{"compound": "vacancy-ordered double perovskite cesium chloroplatinate", "method": "DFT-LDA", "V/N [Å^3/atom]": 26.7, "observed": "volume 29.41 Å³/atom (diffraction)"}
{"compound": "Bi₂Sb₄Se₆Te₃", "space_group": "C2/m", "system": "2D form, layer count 1", "method": "PBE+D3", "conduction band minimum below the vacuum level [eV]": 4.63}